First-principles data

| compound | symmetry | measured | theory | calculated energy band gap [eV] |
|---|---|---|---|---|
| NiGeO3 | R-3 | - | r2SCAN+U+rVV10 | 3.71 |
| YBeGe2 | Cmcm | - | r2SCAN+rVV10 | 0.00 |
| Be3Al9C3N7 | R3m | - | DD-r2SCANH | 2.60 |
| InGaAsP | Pmm2 | - | G0W0 with spin-orbit coupling | 1.12 |
| InGa3N4 | P-43m | InGa3N4 (alloy, P63mc): band gap = 2.55 eV (film, 105 nm, 295 K, optical transmission) | HSE | 2.14 |
| ScTa3S6 | R32 | - | HSE | 0.75 |
| MgC2 | P-6m2 | - | r²SCAN | 0.16 |
| HfZrO3S | P2_1/c | - | HSE | 2.86 |